Calculations on tetragonal zirconium monosulfide (P4/nmm, #129) (-1.5% isotropic strain within the (110) plane) with vdW-DF3-opt2 yield a volume of 17.2 Å³ per atom. In experiments on unstrained ZrS (P4/nmm), the volume is 19.88 Å³/atom (diffraction).
With GFN1-xTB (tight binding), we obtain for NbS2 (Pa-3) (remark: doubtful: this method may have relaxed the cell to another structure than the given one) a volume of 17.1 Å³ per atom.
Calculations on monoclinic LuO4W (C2/c, #15) with r2SCAN yield a volume of 11.8 Å³ per atom.
Calculations on LiNCO (R3m) with PET-MAD-S 1.6 (machine-learned potential) yield a volume of 10.8 Å³ per atom.
With LDA, we obtain for MnIr3Al2 (P-3m1) (at 20 GPa) a volume of 12.3 Å³ per atom.
Calculations on monoclinic Al8As3PSb4 (C2, #5) (uniaxial [010] strain of +0.75%) with PBEsol yield a volume of 25.6 Å³ per atom.
Calculations on orthorhombic Ni4PtRuSi6 (Pmm2, #25) with PBEsol yield a volume of 12.1 Å³ per atom.
Calculations on monoclinic Al8AsGa2P4Sb5 (C2, #5) (+1% isotropic strain within the (001) plane) with r2SCAN yield a volume of 25.2 Å³ per atom.
With LDA, we obtain for hexagonal AlC2SeTi4 (P-6m2, #187) a volume of 13.0 Å³ per atom.
Calculations on monoclinic Hg2Pb3S2Te3 (Cm, #8) with PBEsol yield a volume of 28.6 Å³ per atom.
Calculations on cubic CrIn (Fd-3m, #227) with mBEEF yield a volume of 19.0 Å³ per atom.
With PBEsol, we obtain for triclinic BiCoGaInLa (P-1, #2) (atomic ordering with P-1 symmetry) a volume of 23.5 Å³ per atom.
Calculations on cubic Cu7Rh (Fm-3m, #225) (-1% isotropic strain within the (001) plane) with HSE06 yield a volume of 12.2 Å³ per atom.
Calculations on Fe3RhSi4 (R3) with HSE06 (remark: doubtful) yield a volume of 11.9 Å³ per atom.
With rMS-RPBEl, we obtain for cubic IrTi7 (Fm-3m, #225) a volume of 16.6 Å³ per atom.
With HSE06, we obtain for wolframite-type indium orthotantalate a volume of 12.1 Å³ per atom. In experiments on it, the volume is 11.98 Å³/atom (diffraction).
Calculations on rhombohedral As3In7P4 (R3m, #160) (R3m ordered phase, 14% dissimilar pairs) with GFN1-xTB (tight binding) yield a volume of 27.2 Å³ per atom.
Calculations on B19 MoRh (Pmma) (+1% biaxial strain in the (100) plane) with r2SCAN yield a volume of 14.7 Å³ per atom.
Calculations on tetragonal B4CrNb4Os (P4/m, #83) with MACE-MPA-0 (machine-learned potential) yield a volume of 11.8 Å³ per atom.
Calculations on AgAl3 (P63/mmc) with PBEsol yield a volume of 17.9 Å³ per atom.
With PBEsol, we obtain for cubic FeGd3In (Pm-3m, #221) a volume of 25.7 Å³ per atom.
Calculations on hexagonal CaGaSn (P6_3/mmc, #194) with SevenNet-l3i5 (machine-learned potential) yield a volume of 26.1 Å³ per atom.
With PBEsol, we obtain for Hg3TeSe2 (Cmc21) (-3% uniaxial strain along [001]) a volume of 30.5 Å³ per atom.
With r2SCAN, we obtain for ZrTaV4 (Pmma) a volume of 15.7 Å³ per atom.